First-principles data

Within MS0, InCu2Sb (space group R-3m) is found to have an electronic density of states near the Fermi level (within about 0.2 eV) of 0.366 states/eV per atom and a mean magnitude of the group velocity on the Fermi surface of 11.61 10⁵ m/s.
V2In3 (space group C2/m) was studied in SevenNet-l3i5 (machine-learned potential) (remark: doubtful: it relaxed to a cell whose proportions differ from the given one's by over 8%), where its frequency of the lowest Γ-point optical mode (negative values denote imaginary frequencies) equals 51.92 cm^-1.
Within GW (G0W0 from r2SCAN), ordered CaIn1.5Ga0.5Te4 (space group Pm) (under biaxial strain of +2.4% in the (010) plane) is found to have a calculated smallest direct gap of 1.975 eV.
Within optB86b-vdW, Nb2TiMo (space group Fm-3m) is found to have a mean atomic volume of 16.7 Å3/atom.
Within rev-vdW-DF2, TiTa2Al4 (space group I4/mmm) is found to have a calculated band gap of 0.00 eV.
SrHOBr (space group P6_3mc) was studied in r2SCAN, where its lattice parameter along the a axis equals 4.193 angstrom, its c-axis length equals 10.59 angstrom, its ρ equals 3.801 g/cm3 and its avg. NN distance r_NN equals 1.840 angstrom.
Ca2AsP3N8 (space group P1) was studied in r2SCAN, where its mean atomic volume equals 12.2 Å3/atom.
Ba6Se3TeS2 (space group C2/m) (under biaxial strain of -2% in the (001) plane) was studied in PBEsol (remark: without LO-TO splitting), where its highest optical phonon frequency at Γ equals 188 cm^-1.
IrPS (space group P213) (+2.4% uniaxial strain along [001]) was studied in evGW0@r2SCAN, where its calculated band gap equals 2.26 eV.
Sn5Pb2Si3 (space group R3m) was studied in r2SCAN (remark: without LO-TO splitting), where its highest optical phonon frequency at Γ equals 406 cm^-1.
CdHfO3 (space group R3c) was studied in r2SCAN, where its highest zone-center phonon frequency of the computed cell equals 772.3 cm^-1.
Within PET-OMat-S (machine-learned potential), tetragonal BaO2 (under biaxial strain of -4.5% in the (110) plane) is found to have a strain energy E_s of 35.83 meV atom⁻¹ and an average in-plane normal stress (+ tensile, − compressive) of -8.506 GPa.
Within r2SCAN, BeHg3S4 (space group I-42m) (under biaxial strain of +1% in the (001) plane) is found to have a mean atomic volume of 22.5 Å3/atom.
Hg4MnSe2Te3 (space group Imm2) was studied in HISS (remark: not the ground state), where its mean atomic volume equals 31.8 Å3/atom.
Sc8In2AlGa (space group Imm2) was studied in optB86b-vdW (remark: doubtful: it includes the strain energy of another functional's geometry), where its energy of mixing ΔE_mix (reference states: Sc4InAl and Sc4InGa, both in space group P-6m2) equals -2.026 meV atom⁻¹.
Within GFN1-xTB (tight binding), Si2CGe (space group Fmm2) (uniaxial [001] strain of -2.4%) is found to have a frequency of the lowest Γ-point optical mode (negative values denote imaginary frequencies) of 132.1 cm^-1.
AuB (space group I4/mmm) was studied in HSE06 (remark: without LO-TO splitting), where its highest optical phonon frequency at Γ equals 926 cm^-1.
HfZr3B4 (space group Cm) was studied in HSEsol, where its mean atomic volume equals 13.1 Å3/atom.
Within HSE06, Sr2LaFeO6 (space group Fm-3m) (remark: not the ground state) is found to have a heat of formation of -2.34 eV/atom.
Within TASK, InGeCrF6 (space group P3) (uniaxial [11-20] strain of -0.75%) is found to have a maximum site-projected spin moment of 3.059 μ_B.
Within PET-OMat-S (machine-learned potential), BaSr2S3 (space group Immm) (remark: without LO-TO splitting) is found to have a highest optical phonon frequency at Γ of 285 cm^-1.
Within MS2, Y2NO (space group R-3m) is found to have an electronic density of states near the Fermi level (within about 0.2 eV) of 0.244 states/eV per atom and a mean magnitude of the group velocity on the Fermi surface of 8.082 10⁵ m/s.
Within HSE06, ordered LiMg0.5Cd0.5As (space group P-4m2) (in the Li2MgCdP2 lattice) is found to have a calculated smallest direct gap of 2.000 eV.
MgP2O6 (space group P-31m) (in the MgAs2O6 lattice) was studied in r2SCAN+D3(BJ)-ATM, where its calculated smallest direct gap equals 4.741 eV.
RbCdYBr6 (space group P312) was studied in PET-OMAD-S (machine-learned potential), where its mean atomic volume equals 37.0 Å3/atom.
C15 TaCo2 was studied in SevenNet-l3i5 (machine-learned potential), where its mean atomic volume equals 12.7 Å3/atom. Experiment gives it a volume of 12.59 Å³/atom (diffraction).
BiMoN3 (space group Cmcm) was studied in PBEsol, where its mean atomic volume equals 14.2 Å3/atom.
Within r2SCAN, SrPdPt2O6 (space group Cmmm) (remark: without LO-TO splitting) is found to have a highest optical phonon frequency at Γ of 674 cm^-1.
Within PET-OMat-S (machine-learned potential), Ti4CoP (space group I422) is found to have an isotropic shear modulus μ (Hill approximation) of 46.21 GPa, a Young's modulus E in the Hill approximation of 124.5 GPa, a C11 of 193.2 GPa, a C12 of 122.2 GPa, a C13 of 103.4 GPa and a C33 of 182.7 GPa.
In2AlAs3 (space group P3m1) (in the In2AlP3 lattice) was studied in rMGGAC, where its calculated smallest direct gap equals 2.273 eV.
Within SCAN+rVV10, CaGe4O9 (space group C2) (remark: doubtful: it includes the strain energy of another functional's geometry) is found to have a heat of formation of -2.14 eV/atom.
Within r2SCAN+rVV10, Sn2TeS2 (space group C2/m) is found to have an electronic density of states near the Fermi level (within about 0.4 eV) of 0.371 states/eV per atom, an isotropic shear modulus μ (Hill approximation) of 16.09 GPa, a Young's modulus E in the Hill approximation of 41.91 GPa, a highest zone-center phonon frequency of the computed cell of 258.5 cm^-1, a ν_H of 0.303 and a longitudinal wave velocity of the polycrystalline aggregate of 3.225 km/s.